Simulation summary

tetragonal Cs2PdHgBr6 (#139), uniaxial strain ∥ [100]: -1%; evGW0@PBEsol; calculated energy band gap 2.48 eV
Zn5SeTe4 (I-4m2); PBEsol; calculated energy band gap 1.09 eV
triclinic Cu3AgPb2S4Se2 (#1); HSE06; calculated energy band gap 0.00 eV
monoclinic Sc2In2P3F3 (#5), uniaxially strained by +3% along [010], zero transverse strain; GW (G0W0 from PBE); calculated energy band gap 1.30 eV
cubic neon (#225); HSE06+D3; calculated energy band gap 14.65 eV [lab value: Ne (Fm-3m): band gap = 21.58 eV (at an unstated temperature, by optical transmission, on a film)]
orthorhombic Nb2Mo5Co (#47); HISS; calculated energy band gap 0.00 eV
orthorhombic Mg5BeNiO8 (#71); PBE0; calculated energy band gap 4.03 eV
hexagonal manganese(II) selenide (#194); HSE06 (remark: not the ground state); calculated energy band gap 0.00 eV [lab value: MnSe (NaCl type, Fm-3m): band gap = 2.5 eV]
Ga2SnTe (I-42d), +1.5% uniaxial strain along [100]; r²SCAN; calculated energy band gap 0.20 eV
hexagonal CoAl6Ge2 (#190); LAK; calculated energy band gap 0.00 eV
CSe2 (Pna21); GW (G0W0 from HSE06); calculated energy band gap 4.37 eV
brownmillerite Sr2In2O5 (#46), +0.8% isotropic strain within the (100) plane; PBEsol; calculated energy band gap 0.99 eV